Calculated properties

In experiments on CdTe (F-43m), the highest zone-centre phonon is 141 cm⁻¹ (Raman scattering). Within PET-OMat-S (machine-learned potential), rock-salt CdTe (Fm-3m) (remark: without LO-TO splitting) is found to have a highest Γ-point phonon frequency of 65 cm-1. Within r²SCAN, Al4HfZrC5 (R3m, #160) (-3% biaxial strain in the (11-20) plane) is found to have a mean density of states in a window of roughly ±0.4 eV centred on E_F of 0.139 states/eV per atom. YScAlN3 (P3m1, #156) (+1.5% biaxial strain in the (0001) plane) was studied in GGA-PBEsol, where its length of lattice vector a equals 3.228 angstrom, its c-axis length equals 7.651 angstrom, its crystal density equals 4.879 g/cm3, its ⟨d_NN⟩ equals 2.229 angstrom, its shortest center-to-vertex distance in the N coordination polyhedron equals 2.163 angstrom and its d_max from N to its first coordination shell equals 2.354 angstrom. Zr3Si3N8 (Pm, #6) was studied in PET-OMat-S (machine-learned potential), where its formation energy from the elements equals -1.16 eV atom⁻¹. Within GGA-PBEsol, InGa5N6 (Cm, #8) (+3% uniaxial strain along [001]) is found to have an electron effective mass m* of 0.12 m_e. Within GW (G₀W₀@PBE), GaAlN2O8 (C2, #5) is found to have a calculated minimum direct energy gap of 7.032 eV. Within GGA-PBEsol, WMo2CrN4 (P3m1, #156) (-1.5% biaxial strain in the (0001) plane) (remark: doubtful) is found to have a mean density of states in a window of roughly ±0.2 eV centred on E_F of 0.475 states/eV per atom. ordered Ge0.75Sn0.25C (P3m1, #156) was studied in GGA-PBEsol (remark: doubtful: it includes the strain energy of another functional's geometry), where its formation energy from the elements equals 1.09 eV atom⁻¹. TiPtSi (Pnma, #62) (+1% biaxial strain in the (001) plane) was studied in GGA-PBEsol, where its strain energy E_s equals 2.951 meV atom⁻¹ and its average of the two in-plane principal stresses (tension taken as positive) equals 3.404 GPa. Within r²SCAN, a sheet of SbGaSe2Te (+0.5% biaxial strain in its plane) (remark: doubtful) is found to have a conduction band minimum below the vacuum level of 4.28 eV. A freestanding sheet of ordered Bi2Se0.5Te2.5 (+1% uniaxial strain along a shortest lattice vector) was studied in PBEsol+D3 (remark: doubtful), where its ionization energy equals 5.69 eV. Experimentally, NbSi2 (P6222) has a formation enthalpy of -32.1 kcal/mol, or -0.464 eV/atom (298 K). Within r²SCAN, C11b niobium disilicide (I4/mmm, #139) is found to have a formation energy from the elements of -0.42 eV atom⁻¹.